Simulation summary

We ran r²SCAN+U+rVV10 on MnTcCl$_{6}$ (space group C2) and found that its mean atoms-in-molecules (AIM) charge on Mn is 1.46 e, its mean atoms-in-molecules (AIM) charge on Tc is 1.72 e and its mean atoms-in-molecules (AIM) charge on Cl is -0.53 e.
When Cm(BF$_{4}$)$_{3}$ (space group P6$_{3}$/m) is calculated with r²SCAN shifted to the HSE06 gap, the direct absorption onset at α = 1 μm⁻¹ is 8.67 eV, the computed absorption threshold measured from the band-gap energy is 0.70 eV, the direct absorption onset at α = 10 μm⁻¹ is 8.79 eV, the linear absorption coefficient (direct transitions, 589 nm) is 0.00 per μm and the ideal PCE at 0.5 μm absorber thickness (direct transitions only) is 0.0 %.
When C$_{14}$H$_{8}$Cl$_{4}$N$_{2}$OS (space group P-1) is calculated with r²SCAN+rVV10, the electron effective mass is 7.90 m_e.
When K2VPN4 (space group I-4) is calculated with r²SCAN, the per-atom electron population of the occupied K(3p) states is 6.0, the barycentre of the filled part of the K 3p band referenced to the valence band edge E$_{v}$ is -13.95 eV, the per-atom electron population of the occupied V(3d) states is 3.3, the barycentre of the filled part of the V 3d band referenced to the valence band edge E$_{v}$ is -3.91 eV, the per-atom electron population of the occupied P(3p) states is 1.1 and the barycentre of the filled part of the P 3p band referenced to the valence band edge E$_{v}$ is -5.79 eV.
When Y2PtCu3Al4 (space group P-4m2) is calculated with r²SCAN, the plasma energy ħω_p is 5.22 eV, the Fermi velocity v$_{F}$ (rms) is 6.29 ×10⁵ m/s, the λ × ρ$_{0}$ is 11.7 ×10⁻¹⁶ Ω m², the lowest free-carrier plasma energy is 4.19 eV, the plasma frequency along the direction where it is highest is 5.67 eV and the best-axis ρλ is 9.89 ×10⁻¹⁶ Ω m².
When MgPd$_{6}$Sb (space group P4/mmm) is calculated with r²SCAN, the intensity reflection coefficient at 450 nm is 58 %, the intensity reflection coefficient at 550 nm is 62 %, the intensity reflection coefficient at 633 nm is 64 % and the intensity reflection coefficient at 650 nm is 64 %.
When Pd$_{9}$Al$_{2}$Bi (space group P4/mmm) is calculated with r²SCAN, the N(E$_{F}$) is 0.62 per eV per atom.
We ran r²SCAN on Cs$_{2}$AuBrF$_{8}$ (space group Immm) and found that its mean atoms-in-molecules (AIM) charge on Cs is 0.95 e, its mean atoms-in-molecules (AIM) charge on Au is 1.52 e, its mean atoms-in-molecules (AIM) charge on Br is 1.52 e and its mean atoms-in-molecules (AIM) charge on F is -0.62 e.
When KGa$_{3}$Cl$_{8}$ (space group C2/m) is calculated with r²SCAN+rVV10, the effective electron mass in the b direction is 1.1 m_e, the m$_{n}$* at 21° to the bc-plane normal is 1.3 m_e and the effective mass of electrons at an angle of 21° to the crystallographic c axis is 3.0 m_e.
We ran r²SCAN on Sc$_{4}$Ru$_{2}$CuGa (space group R-3m) and found that its resistivity × MFP, worst axis is 14.7 ×10⁻¹⁶ Ω m².
We ran r²SCAN on LiEuPd2As2 (space group P-3m1) and found that its minimum Pd–As interatomic distance is 2.52 Å, its minimum Li–Pd interatomic distance is 2.70 Å and its minimum Eu–As interatomic distance is 3.12 Å.
When NaCuSc2Se4 (space group Cmcm) is calculated with r²SCAN, the minimum Cu–Se interatomic distance is 2.39 Å, the minimum Sc–Se interatomic distance is 2.69 Å and the minimum Na–Se interatomic distance is 2.95 Å.
We ran r²SCAN+rVV10 on Rb$_{3}$Tl$_{2}$Br$_{9}$ (space group P-3m1) and found that its hole effective mass in the ab plane is 1.8 m_e and its hole mass parallel to the c-axis is 2.0 m_e.
We ran r²SCAN on La2Zn5Si3 (space group P-4m2) and found that its N(E$_{F}$) is 0.31 per eV per atom.
We ran r²SCAN+rVV10 on Lu$_{2}$SnAt$_{2}$ (space group R-3m) and found that its mean Bader basin volume V$_{Bader}$ of Lu is 16.9 Å^3, its mean Bader basin volume V$_{Bader}$ of Sn is 40.2 Å^3 and its mean Bader basin volume V$_{Bader}$ of At is 49.9 Å^3.
We ran r²SCAN on rock-salt TbSe (space group Fm-3m) and found that its volume per atom is 24 Å3/atom. Experimentally, it has a volume of 23.65 Å³/atom (diffraction).
We ran r²SCAN shifted to the HSE06 gap on Ca$_{2}$GeO$_{4}$ (space group Fddd) and found that its real part of the refractive index for E ∥ a at 589 nm is 1.76, its refractive index at 589 nm for light polarized along b is 1.77 and its n$_{c}$(589 nm) is 1.75.
We ran r²SCAN on Ca$_{5}$Si$_{2}$As$_{6}$ (space group Pbam) and found that its energy above the ground-state hull is 26 meV per atom, its atomisation energy per atom is 3.90 eV atom⁻¹ and its density ρ is 3.80 g cm⁻³.
When La$_{2}$CdO$_{2}$S$_{2}$ (space group P4$_{2}$/nmc) is calculated with r²SCAN, the effective mass of electrons in the (001) plane is 0.40 m_e and the m$_{e}$* along c is 1.0 m_e.
When alpha-Bi(SeO$_{3}$)Cl is calculated with r²SCAN, the EFG tensor eigenvalue V$_{zz}$ for Bi is -22.9 ×10²¹ V/m², the quadrupole asymmetry parameter for bismuth is 0.35, the abs(C$_{Q}$) for Bi is 234 MHz, the position of the highest-frequency peak in the bismuth NQR spectrum is 38.6 MHz, the EFG tensor eigenvalue V$_{zz}$ for Se is -35.8 ×10²¹ V/m² and the quadrupole asymmetry parameter for selenium is 0.09.
We ran r²SCAN on MnRh$_{3}$Al$_{2}$ (space group P-3m1) and found that its volume-normalized absorption cross section of a small nanosphere in water (400–700 nm) is 15 μm²/μm³ and its volume-normalized absorption cross section of a small nanosphere in water (700–1350 nm) is 6.1 μm²/μm³.
When Co(SO4)2 (space group C2/m) is calculated with r²SCAN+U+rVV10, the minimum S–O interatomic distance is 1.42 Å and the minimum Co–O interatomic distance is 1.88 Å.
When Cs$_{2}$PuBr$_{5}$Cl (space group Cm) is calculated with r²SCAN+U, the Pu spin moment magnitude (with SOC) is 3.73 μ_B.
We ran r²SCAN on LaNi$_{2}$B (space group P6$_{2}$22) and found that its minimum Ni–B interatomic distance is 2.07 Å and its minimum La–Ni interatomic distance is 2.81 Å.
We ran r²SCAN on K2SnF6 (space group P-3m1) and found that its E$_{f}$ is -3.0 eV atom⁻¹.
When AgZnGaSe$_{3}$ (space group Cm) is calculated with GW (G₀W₀@r²SCAN), the Z(VBM) is 0.77 and the quasiparticle weight at the conduction band minimum is 0.80.
We ran HSE06 on Sn6SeS5 (space group C2/m) and found that its computed energy band gap is 0.0 eV.
We ran r²SCAN on Mg$_{2}$Pd$_{3}$Cu (space group P4/mmm) and found that its E$_{f}$ is -0.5 eV atom⁻¹.
We ran r²SCAN+rVV10 shifted to the HSE06 gap on Tl$_{2}$Tb$_{2}$HfSe$_{6}$ (space group C2/m) and found that its long-wavelength limit of the optical refractive index n$_{∞}$ is 2.71, its electronic part of the relative permittivity (ε$_{el}$) is 7.32, its index of refraction at 589 nm is 3.02, its static electronic birefringence is 0.051, its Δn at 589 nm is 0.110 and its direct absorption onset at α = 1 μm⁻¹ is 2.55 eV.
We ran HSE06 on SrLu$_{2}$O$_{4}$ (space group Cmcm) and found that its computed energy band gap is 4.7 eV.
When Fr$_{2}$PtH$_{6}$ (space group Fm-3m) is calculated with r²SCAN shifted to the HSE06 gap, the direct absorption onset at α = 10 μm⁻¹ is 5.34 eV, the linear absorption coefficient (direct transitions, 589 nm) is 0.00 per μm and the ideal PCE at 0.5 μm absorber thickness (direct transitions only) is 0.0 %.
When ordered Ba$_{0.5}$Ca$_{0.5}$Ga (space group Cmcm) is calculated with r²SCAN, the plasma energy ħω_p is 1.44 eV, the Fermi velocity v$_{F}$ (rms) is 3.36 ×10⁵ m/s, the λ × ρ$_{0}$ is 84.0 ×10⁻¹⁶ Ω m², the lowest free-carrier plasma energy is 0.96 eV, the plasma frequency along the direction where it is highest is 1.68 eV and the best-axis ρλ is 63.8 ×10⁻¹⁶ Ω m².